Computed values

With DFT-HSE06, we obtain for tetragonal BeCdSi₂P₄ (#82) a calculated band-gap energy of 2.1 eV.

Calculations on tetragonal Ca₆MgCd₃In₂ (#107) (cell parameters taken from Ca₆MgCd₃Al₂) with DFT-r2SCAN yield a lowest zone-center optical phonon frequency (negative if imaginary) of 31.10 1/cm.

Calculations on orthorhombic BaSrPt₂Ge₆ (#38) with DFT-HSE06 yield a ΔHf of -0.7 eV atom⁻¹.

With DFT-r2SCAN, we obtain for monoclinic TaBiO₅ (#15) (cell parameters taken from VBiO₅) a calculated band-gap energy of 1.6 eV.

As measured, MoAl3 (Cm) has a volume of 15.11 Å³/atom (diffraction). Calculations on hexagonal MoAl₃ (#194) with EAM (force field) yield a mean atomic volume of 17 Å³ per atom.

With EAM (force field), we obtain for hexagonal CoPt₅Cu₆ (#189) a mean atomic volume of 13 Å³ per atom.

Calculations on orthorhombic TaAu (#67) (at 10 GPa) with r²SCAN+SOC yield a mean atomic volume of 17 Å³ per atom.

With DFT-PBEsol, we obtain for tetragonal TiNbGe (#139) (remark: without LO-TO splitting) a highest-frequency Γ mode without LO–TO splitting of 311 1/cm.

With DFT-r2SCAN, we obtain for monoclinic ZrFePt₂ (#12) a net magnetic moment μ of 0.5 μ_B/atom.

With DFT-HSE06, we obtain for orthorhombic ordered Zr₀.₇₅Ti₁.₂₅N (#44) a speed of sound (longitudinal, polycrystalline) of 7.866 km s⁻¹, a transverse elastic wave velocity in the polycrystal of 4.449 km s⁻¹ and a Debye characteristic temperature from elastic data of 618.4 K.

Calculations on tetragonal lithium scandate (#141) with DFT (LDA) yield a mean atomic volume of 10 Å³ per atom.

Calculations on monoclinic Ag₂NaInI₄ (#10) with TPSSh yield a calculated minimum direct band gap of 2.584 eV.